Computed values

* rhombohedral Bi (space group R-3m, rhombohedral), external pressure of 4 GPa: r²SCAN (remark: doubtful) average DOS within approximately ±0.2 eV of the Fermi level 0.043 states/eV per atom
* hexagonal YSi2, at the lattice parameters of YGa2: LAK average DOS within approximately ±0.2 eV of the Fermi level 0.579 states/eV per atom, Fermi-surface average of v_F 7.386 10⁵ m/s
* Cu, (001) biaxial strain, ε = -0.8%: PBE average DOS within approximately ±0.2 eV of the Fermi level 0.303 states/eV per atom, Fermi-surface average of v_F 10.92 10⁵ m/s, unscreened plasma energy averaged over polarisation directions 8.950 eV, Drude plasma frequency for light polarized in the basal plane 8.946 eV, Drude ħω_p (c-axis component) 8.957 eV, direction-averaged ρλ 6.736 10⁻¹⁶ Ω m² [expt.: unstrained Cu (Fm-3m): plasma energy 8.8 eV (Drude fit to optical data), plasma energy 9.04 eV (unscreened Drude value), plasma energy 9.3 eV (bulk, Drude parameter)]
* ScAs (space group Fm-3m, cubic), at the lattice parameters of ScP: PBE average DOS within approximately ±0.2 eV of the Fermi level 0.135 states/eV per atom, unscreened plasma energy averaged over polarisation directions 3.355 eV, direction-averaged ρλ 33.97 10⁻¹⁶ Ω m²
* A15 AuV3 (space group Pm-3n, cubic): PW91 average DOS within approximately ±0.2 eV of the Fermi level 1.817 states/eV per atom
* CuRuTa2 (space group I4/mmm, tetragonal): PBE average DOS within approximately ±0.2 eV of the Fermi level 0.705 states/eV per atom, Fermi-surface average of v_F 4.764 10⁵ m/s
* A15 V3Sn (space group Pm-3n): optB86b-vdW average DOS within approximately ±0.2 eV of the Fermi level 1.461 states/eV per atom
* rock-salt TiC (space group Fm-3m): PBEsol average DOS within approximately ±0.2 eV of the Fermi level 0.150 states/eV per atom, Fermi-surface average of v_F 5.642 10⁵ m/s, Hill shear modulus 188.0 GPa, Young's modulus E in the Hill approximation 456.7 GPa, elastic constant C11 555.6 GPa, elastic constant C12 122.1 GPa [expt.: shear modulus 186 GPa (single crystal, 298 K), Young's modulus 462 GPa (298 K), C11 524.5 GPa (single crystal, 298 K), C12 113 GPa (cubic, single crystal, 298 K)]
* rock-salt LuS, (001) biaxial strain, ε = +0.75%: WC average DOS within approximately ±0.2 eV of the Fermi level 0.403 states/eV per atom, Fermi-surface average of v_F 9.655 10⁵ m/s, ΔE vs. the undeformed cell 2.080 meV per atom, direction-averaged in-plane stress σ_ip (positive for tension) 2.247 GPa
* TiN, +0.8% strain applied along the [111] axis: optB88-vdW average DOS within approximately ±0.2 eV of the Fermi level 0.436 states/eV per atom, Fermi-surface average of v_F 6.800 10⁵ m/s, unscreened plasma energy averaged over polarisation directions 7.528 eV, Drude plasma frequency for light polarized in the basal plane 7.571 eV, Drude ħω_p (c-axis component) 7.441 eV, direction-averaged ρλ 6.103 10⁻¹⁶ Ω m² [expt.: unstrained TiN (Fm-3m): plasma energy 7 eV]
* Al3AgCo (space group P3m1, trigonal), at the lattice parameters of CoCuAl3: PBEsol average DOS within approximately ±0.2 eV of the Fermi level 0.243 states/eV per atom, unscreened plasma energy averaged over polarisation directions 4.856 eV, Drude plasma frequency for light polarized in the basal plane 5.277 eV, Drude ħω_p (c-axis component) 3.878 eV, direction-averaged ρλ 15.39 10⁻¹⁶ Ω m², (ρλ)_ab 12.96 10⁻¹⁶ Ω m²
* CsCl-type CdCa: PBEsol average DOS within approximately ±0.2 eV of the Fermi level 0.653 states/eV per atom, Fermi-surface average of v_F 6.995 10⁵ m/s, Hill shear modulus 21.32 GPa, Young's modulus E in the Hill approximation 53.45 GPa, elastic constant C11 51.08 GPa, elastic constant C12 28.65 GPa